Calculated properties

According to r2SCAN+rVV10, RbSbTe2 in R-3m has a magnetic moment of 0.00 μB/atom. According to HSE06, PtSeS in Pca21 has a computed least direct gap of 2.20 eV and a computed band gap with spin-orbit coupling of 1.82 eV. According to r²SCAN, VMnCu2S4 in P-42m, no. 111 has a volume of 20.6 Å³/atom. According to r2SCAN+rVV10, Li2Si5B50O18 in P1, no. 1 has a formation energy of -1.17 eV/atom. According to r²SCAN, IrAgTe2 in Fd-3m, no. 227 has a formation energy of -0.07 eV/atom. At the r²SCAN level, Cs2KRuF6 in Fm-3m shows a magnetic moment of 0.10 μB/atom. At the PBE level, YIr3 in R-3m shows a density of 15.49 g/cm³, an energy above competing phases of 20 meV/atom, a cohesive energy of 7.13 eV/atom and a states at Fermi level of 1.05 per eV per atom. At the RPBE against the same mixture level, Be4MgTeSe4 in P21, no. 4 (compare: mixture) shows an energy in RPBE above the mixture of its competing phases of 46 meV per atom. According to rev-vdW-DF2, Ti2SI2 in P-3m1, no. 164 (spin-restricted) has a volume of 23.5 Å³/atom. At the r²SCAN level, Pb4MnTe5 in R-3m shows a formation energy of -0.48 eV/atom. According to HSE06, RuCsF3 in Pm-3m, no. 221 has a computed band gap of 2.21 eV. At the r²SCAN level, Li3SbS4 in P-42m, no. 111 shows a volume of 20.9 Å³/atom. At the HSE06 level, LiAg2VO4 in Pc shows a computed band gap of 3.10 eV. At the r2SCAN+U level, Cs2NiFeO4 in I-4 shows a formation energy of -1.38 eV/atom. At the r2SCAN+rVV10 level, SnSrLi2S4 in I-42m, no. 121 shows a formation energy of -1.44 eV/atom. According to GW (G0W0 from r2SCAN), Li7TaO6 in R3 has a computed band gap of 7.27 eV. At the r2SCAN+D4 level, GeH3Br in P21/c, no. 14 shows a magnetic moment of 0.00 μB/atom. At the r²SCAN level, Cu14Ni3La2 in R-3m, no. 166 shows a volume of 13.7 Å³/atom. At the PBE level, Co3Cr3GeAs2 in P-62m, no. 189 shows a formation energy of -0.16 eV/atom. According to PBE, Mn2NbAs in Fm-3m, no. 225 has a density of 8.88 g/cm³, an energy above competing phases of 264 meV/atom, a cohesive energy of 4.53 eV/atom and a states at Fermi level of 0.15 per eV per atom. At the r²SCAN level, AlAsO4 in P21212, no. 18 shows a formation energy of -2.11 eV/atom. Measurements on AlAsO4 (P3121) find a formation enthalpy of -1431.1 kJ/mol (298.15 K). At the r2SCAN+rVV10 level, PdLaSbO6 in P312, no. 149 shows a magnetic moment of 0.00 μB/atom. According to r2SCAN+D4, PtTe in R-3m, no. 166 has a volume of 23.0 Å³/atom. In the lab, PtTe (R-3m) shows a volume of 22.65 Å³/atom (diffraction). According to r²SCAN, Cs2LiAcBr6 in Fm-3m has an electronic permittivity by r2SCAN of 3.00. At the r2SCAN+rVV10 with independent particles and HSE06's gap, where absorption reaches 1 per μm level, RbCsH2 in R-3m, no. 166 (gap: HSE06, wavelength: 589, thickness: 500) (remark: by direct transitions alone, 0.05 eV above the indirect gap) shows a photon energy at which absorption reaches 1 per μm of 3.46 eV. At the HSE06 level, AlHTe in Pnnm shows a volume of 24.6 Å³/atom. According to HSEsol, SnCdNa2S4 in I-4, no. 82 has a computed least direct gap of 3.00 eV, a density of 3.22 g/cm³ and an energy above competing phases of 27 meV/atom. According to r2SCAN+rVV10, Mn2BeCs2Te4 in Ibam, no. 72 has a formation energy of -0.89 eV/atom. According to HSE06, TlI7 in P21/m, no. 11 has a computed band gap of 1.75 eV. At the r2SCAN+rVV10 level, Fe5Cs2O8 in P3m1, no. 156 shows a formation energy of -1.64 eV/atom. At the r2SCAN0 level, AlLiK2F6 in P63mc, no. 186 shows a computed least direct gap of 11.63 eV, a density of 3.16 g/cm³ and an energy above competing phases of -32 meV/atom. As measured, AlLiK2F6 (high-temperature form, P3m1) has a density of 2.998 g/cm³ (single crystal, X-ray density, X-ray diffraction). At the r2SCAN+rVV10 level, MnLiP in P4/nmm, no. 129 shows a largest atomic moment of 3.72 μB, a magnetisation of 0.00 T, a size of the spin polarisation at Fermi level of 0.0 % and a lead of parallel spins over the best other order of -346 meV per magnetic atom.